DFT results

Q: What does optB88-vdW give for Fe2NiPb (F-43m, cubic)?
A: The DOS near EF (about ±0.2 eV) is 0.682 states/eV per atom, the Fermi velocity averaged over the Fermi surface is 3.696 10⁵ m/s, the degree of spin polarisation around EF is -34.42 % and the highest spin moment of any atom is 2.737 Bohr magnetons.

Q: What does GGA-PBEsol give for Zr2Si (I4/mcm) (+1.6% biaxial strain in the (001) plane, other dimensions held) (remark: without LO-TO splitting)?
A: The highest-frequency Γ mode without LO–TO splitting is 323 cm⁻¹.

Q: What does PET-OMat-S (machine-learned potential) give for BeMgZn2S4 (P-42m, tetragonal) (-1.5% biaxial strain in the (100) plane, other dimensions held)?
A: The total energy per atom referenced to zero strain is 4.274 meV per atom and the avg. in-plane stress (+ = tension) is -2.438 GPa.

Experiment gives unstrained BN (hexagonal, AA' stacking, P63/mmc) a highest zone-centre phonon of 1367 cm⁻¹ (infrared spectroscopy).
Q: What does DFT-LDA give for boron nitride (Fmm2, orthorhombic) (+3.6% shear strain between [001] and [010]) (remark: without LO-TO splitting)?
A: The highest-frequency Γ mode without LO–TO splitting is 1419 cm⁻¹.

Q: What does HSE give for Ga2BN2P (Imm2, orthorhombic)?
A: The cell volume per atom is 12 Å3/atom.

Task: estimate the HSE12 result for Ca2ZnNSb (P4/mmm, tetragonal).
Answer: lowest zone-center optical phonon frequency (negative if imaginary) 40.26 cm⁻¹

Task: estimate the DFT-LDA result for MgScAu2Si2 (P-6m2).
Answer: DOS near EF (about ±0.2 eV) 0.331 states/eV per atom

Q: What does GGA-PBEsol give for β-tellurium(VI) oxide (+1.6% biaxial strain in the (10-10) plane)?
A: The total energy per atom referenced to zero strain is 4.896 meV per atom and the avg. in-plane stress (+ = tension) is 4.130 GPa.

When unstrained VPt (P4/mmm) is measured, the volume is 14.08 Å³/atom (diffraction).
Task: estimate the DFT-LDA result for VPt (P4/mmm, tetragonal) (+1.5% biaxial strain in the (100) plane).
Answer: cell volume per atom 14 Å3/atom

Q: What does r²SCAN give for La2Co3Ge (R-3m) (on the lattice of La2Rh3Ge) (remark: without LO-TO splitting)?
A: The highest-frequency Γ mode without LO–TO splitting is 168 cm⁻¹.

Q: What does HSE give for YPd2Ge2 (I4/mmm) (+0.5% uniaxial strain along [100]) (remark: without LO-TO splitting)?
A: The highest-frequency Γ mode without LO–TO splitting is 266 cm⁻¹.

Q: What does r2SCAN+SOC give for LaCo2Ge2 (I4/mmm, tetragonal)?
A: The DOS near EF (about ±0.2 eV) is 0.702 states/eV per atom.

Task: estimate the HSE result for HfSnSi2CGe3 (Cm) (remark: without LO-TO splitting).
Answer: highest-frequency Γ mode without LO–TO splitting 718 cm⁻¹

Task: estimate the GGA-PBEsol result for NS2O (P-1, triclinic).
Answer: calculated VBM–CBM gap 1.9 eV

Q: What does GGA-PBEsol give for tetragonal lanthanum fluoroselenide?
A: The CBM effective mass is 0.43 m_e.

Task: estimate the PET-OMat-S (machine-learned potential) result for Ni2AgGa (I4/mmm, tetragonal).
Answer: VRH shear modulus G 39.62 GPa, Hill Young's modulus EH 109.0 GPa, single-crystal elastic constant C11 181.5 GPa, single-crystal elastic constant C12 122.6 GPa, single-crystal elastic constant C13 133.3 GPa and single-crystal elastic constant C33 175.1 GPa